| Formula | Symmetry | System | measured | Functional | Remark | Highest Γ-point phonon frequency [cm-1] |
|---|---|---|---|---|---|---|
| ScSbCr2O6 | R3 | - | - | DFT (PBEsol) | not the ground state; without LO-TO splitting | 622 |
| MgCd2Se3 | Cmc21 | under biaxial strain of +2% in the (001) plane, other dimensions fixed | - | DFT (PBEsol) | without LO-TO splitting | 257 |
| LuH2I | R-3m | - | - | MACE-MPA-0+D3(BJ) (machine-learned potential) | without LO-TO splitting | 1180 |
| marcasite FeTe2 | Pnnm | under an applied pressure of 1.5 GPa | - | PET-OMAD-S (machine-learned potential) | without LO-TO splitting | 271 |
| α-B | - | under biaxial strain of +2.4% in the (0001) plane, other dimensions fixed | - | r2SCAN+D4 | without LO-TO splitting | 1164 |
| MgO | R3m | - | MgO (rocksalt, Fm-3m): highest zone-centre phonon 396.5 cm⁻¹ (single crystal, 295 K, infrared reflectance) | r2SCAN meta-GGA | without LO-TO splitting | 660 |
| BaSrPb4Te6 | C2/m | [010] axis strained by -3.6%, remaining dimensions unchanged | - | r2SCAN meta-GGA | without LO-TO splitting | 142 |
| Ca2MgN2 | C2/m | (001) plane strained biaxially by -0.5% | - | DFT (PBEsol) | without LO-TO splitting | 558 |
| rock-salt PbTe | Fm-3m | +1.5% uniaxial strain along [110] | unstrained PbTe (Fm-3m): highest zone-centre phonon 31.7 cm⁻¹ (a transverse optical mode, at 300 K) | DFT (PBEsol) | without LO-TO splitting | 45 |
| SnCdTe2 | P3m1 | +3% biaxial strain in the (0001) plane | - | vdW-DF3-opt2 | without LO-TO splitting | 165 |
| AgCuIn | I4mm | (100) plane strained biaxially by -4.5% | - | PET-MAD-S 1.6 (machine-learned potential) | without LO-TO splitting | 172 |
| Sr2GeSiN4 | I-4 | lattice fixed to that of Ca2GeSiN4 | - | r2SCAN+D3(BJ) | without LO-TO splitting | 963 |
| Cr3Bi2 | R-3m | - | - | r2SCAN meta-GGA | without LO-TO splitting | 322 |
| CoB | Pnma | +1.6% biaxial strain in the (001) plane | - | DFT (PBEsol) | without LO-TO splitting | 682 |
| SrAgF4 | I4/mcm | lattice fixed to that of CaAgF4 | - | r2SCAN meta-GGA | without LO-TO splitting | 479 |
| CaLaAgSeTe2 | Cmcm | lattice fixed to that of SrLaAgSeTe2 | - | PET-OMat-S (machine-learned potential) | without LO-TO splitting | 149 |